DFT results

Hf2PbCaO6 in P4/mmm, tetragonal
functional: DFT-PBE
lowest ω_opt(Γ) (< 0 if imaginary): -142.2 1/cm

SnSi5Ge6 in C2, monoclinic, -1% (010) biaxial strain
functional: DFT-PBEsol
lowest ω_opt(Γ) (< 0 if imaginary): 69.18 1/cm

AlGaN2 in P3m1, trigonal
functional: PBE+D3
lowest ω_opt(Γ) (< 0 if imaginary): 199.4 1/cm

cubic BZO, external pressure of 9 GPa
functional: rigid-ion Morse (force field)
lowest ω_opt(Γ) (< 0 if imaginary): 145.8 1/cm

NbSiC2 in P3m1, trigonal
functional: PET-OMat-S (machine-learned potential)
lowest ω_opt(Γ) (< 0 if imaginary): 43.51 1/cm

CaO (calcia), +3% (001) biaxial strain
functional: DFT-PBE
lowest ω_opt(Γ) (< 0 if imaginary): 186.9 1/cm
average high-frequency dielectric constant: 3.772
lab value: unstrained CaO (rocksalt, Fm-3m): electronic permittivity = 3.33

tetrataenite (NiFe), uniaxial strain ε = -2% along [110]
functional: EAM (force field)
lowest ω_opt(Γ) (< 0 if imaginary): 338.2 1/cm

β-trisilicon tetranitride, ε = +3.6% along [1-100], all other strain components zero
functional: DFT-PBE
lowest ω_opt(Γ) (< 0 if imaginary): 182.2 1/cm
average high-frequency dielectric constant: 4.341
polarization-averaged long-wavelength refractive index: 2.084
lab value: Si3N4 (β, P63/m): refractive index = 2.05 (at 589 nm, least principal value, depends strongly on additives or impurities); unstrained Si3N4 (P63/m): electronic permittivity = 4

As2Se3 (arsenic(III) selenide) in R-3m, rhombohedral
functional: PBE+D3(BJ)
lowest ω_opt(Γ) (< 0 if imaginary): 67.57 1/cm

Cu2P2S7 in C2/m, monoclinic
functional: MACE-MPA-0 (machine-learned potential)
remark: doubtful: it relaxed to a cell whose proportions differ from the given one's by over 8%
lowest ω_opt(Γ) (< 0 if imaginary): -116.0 1/cm

SrGa2HfO6 in Imm2
functional: SevenNet-0 (machine-learned potential)
lowest ω_opt(Γ) (< 0 if imaginary): -181.4 1/cm

PbSi3Ge4 in P-4m2
functional: MACE-MPA-0 (machine-learned potential)
lowest ω_opt(Γ) (< 0 if imaginary): 47.72 1/cm

Ni3IrSi2 in P-3m1, trigonal
functional: PET-OMat-S (machine-learned potential)
lowest ω_opt(Γ) (< 0 if imaginary): 109.1 1/cm

BO2N, isolated sheet, uniaxially strained in-plane by +1%, normal to a shortest lattice vector
functional: DFT-PBEsol
lowest ω_opt(Γ) (< 0 if imaginary): 201.3 1/cm

Zr3NbO8 in Pmm2, orthorhombic
functional: DFT-PBE
lowest ω_opt(Γ) (< 0 if imaginary): -57.04 1/cm

WTi in Cmmm, orthorhombic, +2% (001) biaxial strain
functional: PET-OMat-S (machine-learned potential)
lowest ω_opt(Γ) (< 0 if imaginary): 146.5 1/cm

SiGe in R-3m, rhombohedral, under biaxial strain of +3% in the (10-10) plane, other dimensions fixed
functional: DFT-PBE
lowest ω_opt(Γ) (< 0 if imaginary): 89.99 1/cm

SnHgCO in R3m, rhombohedral, +1.8% [1-100]/[0001] shear strain
functional: MACE-MPA-0 (machine-learned potential)
lowest ω_opt(Γ) (< 0 if imaginary): 37.53 1/cm

cubic FeNaCs2F6
functional: MACE-MPA-0 (machine-learned potential)
lowest ω_opt(Γ) (< 0 if imaginary): 73.26 1/cm

Zn2SeTe in P3m1, trigonal, -0.75% (11-20) biaxial strain
functional: DFT (LDA)
lowest ω_opt(Γ) (< 0 if imaginary): 42.32 1/cm

Ga2TeSe in P-6m2, at 2 GPa
functional: rVV10
lowest ω_opt(Γ) (< 0 if imaginary): 27.15 1/cm

BAlP2 in P3m1, trigonal
functional: DFT-PBEsol
lowest ω_opt(Γ) (< 0 if imaginary): 119.2 1/cm

TiHfMg2O6 in I4mm, tetragonal
functional: DFT-PBEsol
lowest ω_opt(Γ) (< 0 if imaginary): -169.1 1/cm
average high-frequency dielectric constant: 3.974
polarization-averaged long-wavelength refractive index: 1.994
extraordinary minus ordinary refractive index: -0.025

SnRuSr2O6 in I4/m, tetragonal
functional: MACE-MPA-0 (machine-learned potential)
remark: not the ground state
lowest ω_opt(Γ) (< 0 if imaginary): -70.84 1/cm

CaCl2-type CaBr2 in Pnnm, -2.4% biaxial strain in the (100) plane
functional: vdW-DF-cx
lowest ω_opt(Γ) (< 0 if imaginary): 31.93 1/cm

Cd3ZnS4 in P-43m
functional: DFT-PBE
lowest ω_opt(Γ) (< 0 if imaginary): 55.71 1/cm

VLi2SbO6 in P4/m, tetragonal
functional: PET-OMat-S (machine-learned potential)
lowest ω_opt(Γ) (< 0 if imaginary): -451.8 1/cm

HgPbS2 in R3m, rhombohedral
functional: r2SCAN+rVV10
lowest ω_opt(Γ) (< 0 if imaginary): 18.40 1/cm

gamma-gallium(II) selenide in R3m, rhombohedral, +1% (0001) biaxial strain
functional: PBE+D3(BJ)
lowest ω_opt(Γ) (< 0 if imaginary): 55.14 1/cm

NiTaNbMo3 in Cmm2
functional: PET-OMat-S (machine-learned potential)
lowest ω_opt(Γ) (< 0 if imaginary): 58.85 1/cm

CuInSe2 in P-4m2, +3% uniaxial strain along [001]
functional: PET-OMat-S (machine-learned potential)
lowest ω_opt(Γ) (< 0 if imaginary): 50.97 1/cm

ZnCd2CuO4 in P3m1, trigonal
functional: SevenNet-l3i5 (machine-learned potential)
lowest ω_opt(Γ) (< 0 if imaginary): 33.23 1/cm